Calculated properties

| formula | space group | experimental value | functional | volume [Å³ per atom] |
|---|---|---|---|---|
| Ba3MgTl | Cmcm | - | r2SCAN+rVV10 | 43.7 |
| Ca2Pt3O8 | R-3m | volume = 13.13 Å³/atom (diffraction) | HSE06 | 13.1 |
| Sm3GaC | Pnma, no. 62 | - | r²SCAN | 24.4 |
| Li6ZnPb | R-3m | - | r2SCAN+rVV10 | 17.4 |
| NbNiTe5 | Cmcm | - | r2SCAN+rVV10 | 26.6 |
| Mn31TcN32 | I4/mmm, no. 139 | - | r²SCAN | 9.2 |
| TmPtGa5 | P4/mmm, no. 123 | - | r²SCAN | 18.0 |
| NdNi2Ge2 | I4/mmm, no. 139 | - | r²SCAN | 16.7 |